DFT results

Crystal; Symmetry; Case; Method; Calculated VBM–CBM gap [eV]; experimental value
Ga2Al2SbAs3; Cm; -; r²SCAN; 0.95; -
monoclinic NbLaBa2O6; C2/m; -; GW (G0W0 from PBE); 4.50; -
monoclinic WTiO5; Pm; -; RPBE; 0.00; -
Ca5Si3; I4/mcm; -; GGA-PBEsol; 0.00; -
antifluorite Li2O; -; -; GW (G0W0 from LDA); 7.80; optical gap 6.6 eV (optical absorption)
B2 AgLi; -; +2% uniaxial strain along [110]; vdW-DF-C09; 0.00; -
tetragonal LaSi6; P4/nbm; on the lattice of LaAl6; GGA-PBEsol; 0.00; -
orthorhombic MoWV2S8; Pmm2; +0.75% biaxial strain in the (010) plane; LDA; 0.00; -
tetragonal NbNO; I41md; +2% uniaxial strain along [110]; HSE06@PBE; 2.43; NbNO (P21/c): band gap 2.1 eV (film)
tetragonal SrInN; P42/mmc; -; GGA-PBE; 0.00; -
tetragonal SnGe2S3; P4/mmm; -; PBE+SOC; 0.00; -
Na3AlSiSe; Ima2; -; GGA-PBEsol; 0.70; -